r2SCAN+rVV10 gives trigonal SnNiY2Se6 in P-31m a formation energy from the elements of -1.09 eV/atom.
RPBE gives tetragonal Ti2B in I4/mcm (compare: mixture) a bandgap computed using the RPBE functional of 0.00 eV.
r²SCAN gives monoclinic CuIrTi6 in C2/m a highest magnetic moment on any atom of 0.51 μ_B, a μ0M of 0.28 T, an absolute value of the spin polarization at EF of 2 % and an E(lowest non-FM order) − E(FM) of 7 meV per magnetic atom.
GGA-PBEsol predicts that tetragonal GaPtNi6 in P4/mmm has a V/N of 11.4 A^3/atom.
r²SCAN gives tetragonal tantalum monofluoride (TaF) in P42/m a magnetic moment of 0.00 μ_B/atom.
r2SCAN+U gives CuO in C2/c a highest magnetic moment on any atom of 0.64 μ_B, a μ0M of 0.00 T and an E(lowest non-FM order) − E(FM) of -51.3 meV per magnetic atom. In the lab, CuO (monoclinic tenorite, AF1 collinear AFM phase, C2/c) shows an ordered moment of 0.68 μB (for Cu, neutron diffraction).
r²SCAN predicts that orthorhombic AlBe2PN4 in Pmn21 has a B0 of 229 GPa.
r2SCAN+U predicts that trigonal TiGaSc2O6 in P-31c has a V/N of 12.8 A^3/atom.
r²SCAN predicts that trigonal GaAuPd2O5 in P-3m1 has a formation energy from the elements of -0.80 eV/atom.
r²SCAN gives monoclinic IrGa2O6 in C2 a highest magnetic moment on any atom of 0.99 μ_B, a μ0M of 0.00 T and an E(lowest non-FM order) − E(FM) of -100 meV per magnetic atom.
r²SCAN gives hexagonal dinickel boride (Ni2B) in P6222 a shear modulus of 107.4 GPa and an E of 286 GPa.
r2SCAN+rVV10 gives trigonal Ga2SbAs3 in P3m1 an energy relative to the most stable decomposition products of 78 meV per atom, a crystal binding energy relative to isolated atoms of 3.23 eV/atom and a N(EF) of 0.17 per eV per atom.
r2SCAN+U+rVV10 predicts that orthorhombic FeSnO4B in Pnma has a shear modulus of 51 GPa and an E of 128 GPa.
r2SCAN+U gives triclinic TcFe2LiO6 in P1 a shear modulus of 70 GPa and an E of 181 GPa.
r²SCAN predicts that CsRbSc6In6(NO2)2F40 in Pm has a formation energy from the elements of -3.10 eV/atom.
r²SCAN predicts that a (110) slab of tetragonal Ni2Co3Fe5 in P4/mmm has a surface energy per unit area of 2.23 J m-2.
HSEsol predicts that tetragonal AgRbCl3 in I4/mmm has a V/N of 25.7 A^3/atom.
r2SCAN+U gives SrV2O5 in C2/c a V/N of 13.1 A^3/atom.
r²SCAN predicts that triclinic RuInO3 in P-1 (spin-restricted) has a mass density of 7.49 g/cm^3 and a crystal binding energy relative to isolated atoms of 4.71 eV/atom.
r²SCAN gives orthorhombic TaZrN3 in Pnma a magnetic moment of 0.00 μ_B/atom.
r²SCAN predicts that orthorhombic FeYGe in Cmcm has a V/N of 19.2 A^3/atom.
the RPA on formation and cohesion (on r2SCAN's orbitals) predicts that cubic boron nitride (BN) in F-43m has an energy of formation from the elements within the RPA of -1.31 eV/atom and an atomisation energy per atom within the random phase approximation (RPA) of 6.49 eV/atom. In experiments on BN (F-43m), the formation enthalpy is -266.8 kJ/mol (cubic (c-BN), 298 K, fluorine combustion calorimetry) and the cohesive energy is 6.7 eV per atom (cubic, four-coordinate structure).
r2SCAN+U gives monoclinic Ni3CuNaO8 in P21/m a magnetic moment of 0.00 μ_B/atom.
r²SCAN gives rhombohedral Ta2Hf3Mg2N8H2 in R-3m a shear modulus of 94.6 GPa and an E of 228 GPa.
r2SCAN+rVV10 predicts that orthorhombic BeSi2Sb2 in Cmc21 has a magnetic moment of 0.00 μ_B/atom.
r2SCAN+rVV10 predicts that monoclinic RhAl2Se5 in P21/m has a formation energy from the elements of -0.79 eV/atom.
r2SCAN+U gives TiSbO2 in Cmc21 a V/N of 15.3 A^3/atom.
GGA-PBEsol gives Ta30Ir7Cu3 in Pmmm (compare: mixture) an electronic band gap from the PBE functional revised for solids (PBEsol) of 0.00 eV.
G0W0@HSE06 gives tetragonal VMn4O5 in I4/m (start: HSE06) a HSE06+G0W0 band gap of 2.15 eV, a minimum spin-conserving direct band gap (HSE06+G0W0) of 2.38 eV, a CBM exchange splitting (G0W0, HSE06 starting point) of 0.00 eV and a VBM exchange splitting ΔEex (G₀W₀/HSE06) of 0.00 eV.
r2SCAN+rVV10 predicts that monoclinic ZnCu3Te4 in Cm has a magnetic moment of 0.00 μ_B/atom.
r2SCAN+U gives triclinic MnCo2SiO6 in P-1 a formation energy from the elements of -1.98 eV/atom.
r2SCAN+U gives Mo3ReO12 in P1 a B0 of 39 GPa.